{"formula": "NbW4Mo", "sg": "C2/m", "case": "-1.5% uniaxial strain along [010]", "xc": "r2SCAN meta-GGA", "unit-cell parameter a [Å]": 9.604, "b-axis lattice constant [Å]": 4.441, "c-axis lattice parameter [Å]": 5.532, "mass density [g/cm³]": 15.93, "average nearest-neighbor distance [Å]": 2.729, "shortest Nb–neighbor distance in the first coordination shell [Å]": 2.744}
{"formula": "Sn4Ge7Si", "sg": "P3m1, #156", "case": "under biaxial strain of -3% in the (0001) plane", "xc": "r2SCAN meta-GGA", "unit-cell parameter a [Å]": 4.061, "c-axis lattice parameter [Å]": 21.21, "mass density [g/cm³]": 5.543, "average nearest-neighbor distance [Å]": 2.519, "shortest Sn–neighbor distance in the first coordination shell [Å]": 2.558, "first-shell Sn bond distance (max.) [Å]": 2.719}
{"formula": "Zn3Ga5 intermetallic", "sg": "R-3m, #166", "xc": "r2SCAN meta-GGA", "unit-cell parameter a [Å]": 6.242, "c-axis lattice parameter [Å]": 11.89, "mass density [g/cm³]": 6.762, "average nearest-neighbor distance [Å]": 2.679}
{"formula": "zinc silicon nitride", "sg": "R3m, #160", "case": "2.5 GPa", "xc": "r2SCAN meta-GGA", "unit-cell parameter a [Å]": 3.042, "c-axis lattice parameter [Å]": 15.49, "mass density [g/cm³]": 4.874, "average nearest-neighbor distance [Å]": 1.769, "shortest N–neighbor distance in the first coordination shell [Å]": 1.640, "first-shell N bond distance (max.) [Å]": 2.090}
{"formula": "BaPtH2 (barium platinum hydride)", "sg": "R-3m, #166", "xc": "HSE06 hybrid DFT", "unit-cell parameter a [Å]": 4.686, "c-axis lattice parameter [Å]": 12.26, "mass density [g/cm³]": 7.148, "average nearest-neighbor distance [Å]": 1.920}
{"formula": "Zr2S (zirconium sulfide)", "sg": "P63/mmc, #194", "xc": "r2SCAN meta-GGA", "unit-cell parameter a [Å]": 3.447, "c-axis lattice parameter [Å]": 11.92, "mass density [g/cm³]": 5.808, "average nearest-neighbor distance [Å]": 2.652}
{"formula": "La3Cd2 intermetallic", "sg": "I4/mmm, #139", "xc": "r2SCAN meta-GGA", "unit-cell parameter a [Å]": 3.946, "c-axis lattice parameter [Å]": 20.25, "mass density [g/cm³]": 6.757, "average nearest-neighbor distance [Å]": 3.361}
{"formula": "CaBiBO4", "sg": "C2/m", "xc": "r2SCAN meta-GGA", "unit-cell parameter a [Å]": 10.58, "b-axis lattice constant [Å]": 5.075, "c-axis lattice parameter [Å]": 7.557, "mass density [g/cm³]": 5.688, "average nearest-neighbor distance [Å]": 1.715, "lattice parameter β (conventional cell) [deg]": 111.2}
{"formula": "Be2PN3", "sg": "Cmc21, #36", "xc": "r2SCAN meta-GGA", "unit-cell parameter a [Å]": 8.428, "b-axis lattice constant [Å]": 4.873, "c-axis lattice parameter [Å]": 4.564, "mass density [g/cm³]": 3.225, "average nearest-neighbor distance [Å]": 1.660, "shortest N–neighbor distance in the first coordination shell [Å]": 1.607, "experimental value": "a = 8.461, b = 4.878, c = 4.569 Å (powder X-ray diffraction, on the paper's own axes)"}
{"formula": "zirconium nitride", "sg": "P-62m, #189", "case": "under biaxial strain of +1.2% in the (0001) plane", "xc": "r2SCAN meta-GGA", "unit-cell parameter a [Å]": 5.541, "c-axis lattice parameter [Å]": 3.030, "mass density [g/cm³]": 6.508, "average nearest-neighbor distance [Å]": 2.231, "shortest Zr–neighbor distance in the first coordination shell [Å]": 2.210, "first-shell Zr bond distance (max.) [Å]": 2.273, "experimental value": "unstrained ZrN (cubic, Fm-3m): density = 7.09 g/cm³ (298 K)"}
{"formula": "GaAl2BP4", "sg": "Pmm2, #25", "xc": "r2SCAN meta-GGA", "unit-cell parameter a [Å]": 3.676, "b-axis lattice constant [Å]": 7.411, "c-axis lattice parameter [Å]": 5.307, "mass density [g/cm³]": 2.968, "average nearest-neighbor distance [Å]": 2.184}
{"formula": "Ta2CN", "sg": "P3m1, #156", "xc": "r2SCAN meta-GGA", "unit-cell parameter a [Å]": 3.251, "c-axis lattice parameter [Å]": 5.886, "mass density [g/cm³]": 11.95, "average nearest-neighbor distance [Å]": 2.036, "shortest N–neighbor distance in the first coordination shell [Å]": 2.034, "first-shell N bond distance (max.) [Å]": 2.096}
{"formula": "FeBe3 intermetallic", "sg": "P4/mmm, #123", "case": "[110] axis strained uniaxially by -0.8%", "xc": "DFT (PBEsol)", "remark": "not the ground state", "unit-cell parameter a [Å]": 3.168, "c-axis lattice parameter [Å]": 3.268, "mass density [g/cm³]": 4.195, "average nearest-neighbor distance [Å]": 2.233, "shortest Fe–neighbor distance in the first coordination shell [Å]": 2.233, "first-shell Fe bond distance (max.) [Å]": 2.276}
{"formula": "Li2H4O2BrI", "sg": "Pmm2, #25", "case": "[001] axis strained uniaxially by +1%", "xc": "r2SCAN meta-GGA", "unit-cell parameter a [Å]": 4.196, "b-axis lattice constant [Å]": 6.176, "c-axis lattice parameter [Å]": 5.515, "mass density [g/cm³]": 2.983, "average nearest-neighbor distance [Å]": 1.506, "shortest Li–neighbor distance in the first coordination shell [Å]": 2.034}
{"formula": "Ta2Ru3IrAl2 intermetallic", "sg": "P4mm, #99", "xc": "r2SCAN meta-GGA", "unit-cell parameter a [Å]": 3.071, "c-axis lattice parameter [Å]": 12.36, "mass density [g/cm³]": 12.98, "average nearest-neighbor distance [Å]": 2.637}
{"formula": "HgTl2SnBr4 (mercury thallium tin bromide)", "sg": "C2/m, #12", "xc": "DFT (PBEsol)", "unit-cell parameter a [Å]": 13.32, "b-axis lattice constant [Å]": 4.421, "c-axis lattice parameter [Å]": 9.285, "mass density [g/cm³]": 6.853, "average nearest-neighbor distance [Å]": 3.050, "lattice parameter β (conventional cell) [deg]": 111.7}
{"formula": "Cu2GeSSe2", "sg": "Cmc21", "xc": "r2SCAN meta-GGA", "unit-cell parameter a [Å]": 11.58, "b-axis lattice constant [Å]": 6.660, "c-axis lattice parameter [Å]": 6.350, "mass density [g/cm³]": 5.288, "average nearest-neighbor distance [Å]": 2.300, "shortest Se–neighbor distance in the first coordination shell [Å]": 2.350}
{"formula": "GaAl2N3", "sg": "P63mc", "case": "at 12 GPa", "xc": "r2SCAN meta-GGA", "unit-cell parameter a [Å]": 3.079, "c-axis lattice parameter [Å]": 14.89, "mass density [g/cm³]": 4.500, "average nearest-neighbor distance [Å]": 1.868, "shortest Al–neighbor distance in the first coordination shell [Å]": 1.861, "first-shell Al bond distance (max.) [Å]": 1.867}
{"formula": "InAlCl6", "sg": "C2", "case": "+1% biaxial strain in the (001) plane", "xc": "HSE06+D3", "unit-cell parameter a [Å]": 6.288, "b-axis lattice constant [Å]": 10.88, "c-axis lattice parameter [Å]": 6.374, "mass density [g/cm³]": 2.852, "average nearest-neighbor distance [Å]": 2.358, "shortest Cl–neighbor distance in the first coordination shell [Å]": 2.331}
{"formula": "InB3N4", "sg": "P-4m2, #115", "xc": "r2SCAN meta-GGA", "unit-cell parameter a [Å]": 2.726, "c-axis lattice parameter [Å]": 8.364, "mass density [g/cm³]": 5.429, "average nearest-neighbor distance [Å]": 1.665}
{"formula": "InAl3P4", "sg": "P3m1", "xc": "r2SCAN meta-GGA", "unit-cell parameter a [Å]": 3.937, "c-axis lattice parameter [Å]": 12.97, "mass density [g/cm³]": 3.047, "average nearest-neighbor distance [Å]": 2.392}
{"formula": "PoCl", "sg": "C2/m, #12", "case": "under biaxial strain of +0.75% in the (001) plane", "xc": "r²SCAN+D3(BJ)", "unit-cell parameter a [Å]": 13.81, "b-axis lattice constant [Å]": 4.279, "c-axis lattice parameter [Å]": 10.32, "mass density [g/cm³]": 6.493, "average nearest-neighbor distance [Å]": 2.749, "shortest Po–neighbor distance in the first coordination shell [Å]": 2.552}
{"formula": "WMo3Se8 (tungsten molybdenum selenide)", "sg": "P-6m2, #187", "xc": "r²SCAN+D3(BJ)", "unit-cell parameter a [Å]": 3.300, "c-axis lattice parameter [Å]": 26.06, "mass density [g/cm³]": 7.455, "average nearest-neighbor distance [Å]": 2.526}
{"formula": "SnSi5", "sg": "I-4m2", "case": "+1.2% uniaxial strain along [110]", "xc": "r2SCAN meta-GGA", "unit-cell parameter a [Å]": 3.988, "c-axis lattice parameter [Å]": 16.89, "mass density [g/cm³]": 3.205, "average nearest-neighbor distance [Å]": 2.413, "shortest Sn–neighbor distance in the first coordination shell [Å]": 2.552, "first-shell Sn bond distance (max.) [Å]": 2.552}
{"formula": "YSbS3", "sg": "P21/m, #11", "xc": "r2SCAN meta-GGA", "unit-cell parameter a [Å]": 7.553, "b-axis lattice constant [Å]": 4.012, "c-axis lattice parameter [Å]": 7.726, "mass density [g/cm³]": 4.366, "average nearest-neighbor distance [Å]": 2.607, "lattice parameter β (conventional cell) [deg]": 94.39}
{"formula": "Ca2N2F", "sg": "C2/c, #15", "case": "under biaxial strain of -2% in the (001) plane", "xc": "r2SCAN meta-GGA", "unit-cell parameter a [Å]": 12.23, "b-axis lattice constant [Å]": 3.987, "c-axis lattice parameter [Å]": 6.184, "mass density [g/cm³]": 2.943, "average nearest-neighbor distance [Å]": 1.891, "shortest N–neighbor distance in the first coordination shell [Å]": 1.324}
{"formula": "La2RhAuC", "sg": "P4/mmm", "xc": "r2SCAN meta-GGA", "unit-cell parameter a [Å]": 5.356, "c-axis lattice parameter [Å]": 3.873, "mass density [g/cm³]": 8.815, "average nearest-neighbor distance [Å]": 2.507}
{"formula": "KAlSeTe", "sg": "I212121", "case": "+3.6% uniaxial strain along [010]", "xc": "r2SCAN meta-GGA", "unit-cell parameter a [Å]": 7.297, "b-axis lattice constant [Å]": 7.902, "c-axis lattice parameter [Å]": 9.140, "mass density [g/cm³]": 3.436, "average nearest-neighbor distance [Å]": 2.719, "shortest Te–neighbor distance in the first coordination shell [Å]": 2.639}
{"formula": "InTlBi2", "sg": "I-42d", "xc": "r2SCAN meta-GGA", "unit-cell parameter a [Å]": 6.834, "c-axis lattice parameter [Å]": 13.66, "mass density [g/cm³]": 7.676, "average nearest-neighbor distance [Å]": 2.944}
{"formula": "LaPdMnGe2 (lanthanum palladium manganese germanide)", "sg": "I-4m2, #119", "case": "5 GPa", "xc": "DFT (PBEsol)", "unit-cell parameter a [Å]": 4.177, "c-axis lattice parameter [Å]": 10.27, "mass density [g/cm³]": 8.261, "average nearest-neighbor distance [Å]": 2.619, "shortest La–neighbor distance in the first coordination shell [Å]": 3.204, "first-shell La bond distance (max.) [Å]": 3.309}
{"formula": "AlBN2", "sg": "R3m", "case": "+2% biaxial strain in the (0001) plane", "xc": "DFT (PBEsol)", "unit-cell parameter a [Å]": 2.904, "c-axis lattice parameter [Å]": 13.93, "mass density [g/cm³]": 3.223, "average nearest-neighbor distance [Å]": 1.654, "shortest B–neighbor distance in the first coordination shell [Å]": 1.517, "first-shell B bond distance (max.) [Å]": 1.517}
{"formula": "Ti6O", "sg": "P-31m", "xc": "DFT (PBEsol)", "unit-cell parameter a [Å]": 5.052, "c-axis lattice parameter [Å]": 4.691, "mass density [g/cm³]": 4.857, "average nearest-neighbor distance [Å]": 2.070, "experimental value": "a = 5.13, c = 4.74 Å (diffraction)"}